{"formula": "Ba₃PtPd₈", "sg": "R-3m", "xc": "PET-OMAD-S (machine-learned potential)", "modulus of rigidity (Hill average) [GPa]": 34.55, "Young's modulus (Voigt–Reuss–Hill average) [GPa]": 92.82, "elastic constant C11 [GPa]": 137.7, "elastic constant C12 [GPa]": 78.78, "elastic constant C13 [GPa]": 71.52, "elastic constant C33 [GPa]": 172.9}
{"formula": "Cs₂SnCl₂At₂", "sg": "I4/mmm", "xc": "PET-MAD-S 1.6 (machine-learned potential)", "modulus of rigidity (Hill average) [GPa]": 8.40, "Young's modulus (Voigt–Reuss–Hill average) [GPa]": 21.05, "elastic constant C11 [GPa]": 29.73, "elastic constant C12 [GPa]": 11.12, "elastic constant C13 [GPa]": 4.17, "elastic constant C33 [GPa]": 29.91}
{"formula": "SrPdSi₂", "sg": "Cmcm", "xc": "SevenNet-0 (machine-learned potential)", "modulus of rigidity (Hill average) [GPa]": 17.56, "Young's modulus (Voigt–Reuss–Hill average) [GPa]": 48.76, "Poisson's ratio from the Hill-averaged bulk and shear moduli": 0.388, "speed of sound (longitudinal, polycrystalline) [km/s]": 4.374, "aggregate shear-wave velocity VS [km/s]": 1.869, "elastic Debye temperature θD [K]": 229.2}
{"formula": "Co₅PdFe₂", "sg": "R3m", "xc": "SevenNet-l3i5 (machine-learned potential)", "modulus of rigidity (Hill average) [GPa]": 64.01, "Young's modulus (Voigt–Reuss–Hill average) [GPa]": 168.1, "elastic constant C11 [GPa]": 260.9, "elastic constant C12 [GPa]": 75.94, "elastic constant C13 [GPa]": 95.96, "elastic constant C33 [GPa]": 298.2}
{"formula": "fluorite-type SnO₂", "sg": "Fm-3m", "xc": "r2SCAN", "modulus of rigidity (Hill average) [GPa]": 68.28, "Young's modulus (Voigt–Reuss–Hill average) [GPa]": 186.2, "elastic constant C11 [GPa]": 553.4, "elastic constant C12 [GPa]": 63.74, "elastic constant C44 [GPa]": 17.64, "Poisson's ratio from the Hill-averaged bulk and shear moduli": 0.363, "experimental value": "SnO2 (P42/mnm): shear modulus = 101.8 GPa (single crystal, average of measured elastic constants), Young's modulus = 263 GPa (298 K), Poisson's ratio = 0.291 (polycrystal, 293 K)"}
{"formula": "NbCu₃", "sg": "Pm-3m", "case": "in the NbRu₃ lattice", "xc": "MACE-MPA-0 (machine-learned potential)", "modulus of rigidity (Hill average) [GPa]": 22.45, "Young's modulus (Voigt–Reuss–Hill average) [GPa]": 62.91, "elastic constant C11 [GPa]": 117.7, "elastic constant C12 [GPa]": 99.97, "elastic constant C44 [GPa]": 41.00, "Poisson's ratio from the Hill-averaged bulk and shear moduli": 0.401}
{"formula": "In₃AlAs₂Sb₂", "sg": "P-4m2", "xc": "MACE-MPA-0 (machine-learned potential)", "modulus of rigidity (Hill average) [GPa]": 21.51, "Young's modulus (Voigt–Reuss–Hill average) [GPa]": 56.36, "elastic constant C11 [GPa]": 83.90, "elastic constant C12 [GPa]": 22.63, "elastic constant C13 [GPa]": 41.56, "elastic constant C33 [GPa]": 65.86}
{"formula": "Hf3MnCo2", "sg": "P-3m1", "xc": "PET-OMat-S (machine-learned potential)", "modulus of rigidity (Hill average) [GPa]": 69.76, "Young's modulus (Voigt–Reuss–Hill average) [GPa]": 182.1, "elastic constant C11 [GPa]": 244.7, "elastic constant C12 [GPa]": 107.7, "elastic constant C13 [GPa]": 115.1, "elastic constant C33 [GPa]": 236.4}
{"formula": "TaPd₂Ni", "sg": "I4/mmm", "xc": "EAM (force field)", "remark": "doubtful: it relaxed to a cell whose proportions differ from the given one's by over 8%", "modulus of rigidity (Hill average) [GPa]": 35.98, "Young's modulus (Voigt–Reuss–Hill average) [GPa]": 102.2, "elastic constant C11 [GPa]": 258.0, "elastic constant C12 [GPa]": 254.0, "elastic constant C13 [GPa]": 165.2, "elastic constant C33 [GPa]": 252.4}
{"formula": "La₃Cu", "sg": "Imm2", "xc": "PET-OMat-S (machine-learned potential)", "modulus of rigidity (Hill average) [GPa]": 9.47, "Young's modulus (Voigt–Reuss–Hill average) [GPa]": 25.61, "total-energy difference E − E_Cmcm [meV/atom]": 56.33, "Poisson's ratio from the Hill-averaged bulk and shear moduli": 0.353, "speed of sound (longitudinal, polycrystalline) [km/s]": 2.526, "aggregate shear-wave velocity VS [km/s]": 1.205}
{"formula": "Sc₂AsSb", "sg": "R-3m", "xc": "MACE-MPA-0 (machine-learned potential)", "modulus of rigidity (Hill average) [GPa]": 44.13, "Young's modulus (Voigt–Reuss–Hill average) [GPa]": 110.1, "total-energy difference E − E_P63/mmc [meV/atom]": 12.10, "Poisson's ratio from the Hill-averaged bulk and shear moduli": 0.247, "speed of sound (longitudinal, polycrystalline) [km/s]": 5.041, "aggregate shear-wave velocity VS [km/s]": 2.921}
{"formula": "VCo₃Pd₂", "sg": "C2/m", "xc": "PET-OMat-S (machine-learned potential)", "modulus of rigidity (Hill average) [GPa]": 84.90, "Young's modulus (Voigt–Reuss–Hill average) [GPa]": 219.0, "Poisson's ratio from the Hill-averaged bulk and shear moduli": 0.290, "speed of sound (longitudinal, polycrystalline) [km/s]": 5.453, "aggregate shear-wave velocity VS [km/s]": 2.967, "elastic Debye temperature θD [K]": 423.0}
{"formula": "Mo₂OsTe₄", "sg": "P-1", "xc": "PET-OMat-S (machine-learned potential)", "modulus of rigidity (Hill average) [GPa]": 23.33, "Young's modulus (Voigt–Reuss–Hill average) [GPa]": 58.02, "Poisson's ratio from the Hill-averaged bulk and shear moduli": 0.244, "speed of sound (longitudinal, polycrystalline) [km/s]": 2.906, "aggregate shear-wave velocity VS [km/s]": 1.692, "elastic Debye temperature θD [K]": 188.7}
{"formula": "La2CuIrAs2O2", "sg": "P-4m2", "xc": "MACE-MPA-0 (machine-learned potential)", "modulus of rigidity (Hill average) [GPa]": 32.51, "Young's modulus (Voigt–Reuss–Hill average) [GPa]": 87.01, "elastic constant C11 [GPa]": 149.6, "elastic constant C12 [GPa]": 72.64, "elastic constant C13 [GPa]": 71.49, "elastic constant C33 [GPa]": 97.84}
{"formula": "MgCdHfO4", "sg": "Imma", "xc": "MACE-MPA-0 (machine-learned potential)", "modulus of rigidity (Hill average) [GPa]": 50.03, "Young's modulus (Voigt–Reuss–Hill average) [GPa]": 132.8, "Poisson's ratio from the Hill-averaged bulk and shear moduli": 0.327, "speed of sound (longitudinal, polycrystalline) [km/s]": 5.337, "aggregate shear-wave velocity VS [km/s]": 2.706, "elastic Debye temperature θD [K]": 382.4}
{"formula": "Ti₂Al₃Ru₃", "sg": "R-3m", "xc": "PET-OMat-S (machine-learned potential)", "modulus of rigidity (Hill average) [GPa]": 69.04, "Young's modulus (Voigt–Reuss–Hill average) [GPa]": 180.0, "elastic constant C11 [GPa]": 260.7, "elastic constant C12 [GPa]": 91.22, "elastic constant C13 [GPa]": 93.45, "elastic constant C33 [GPa]": 298.3}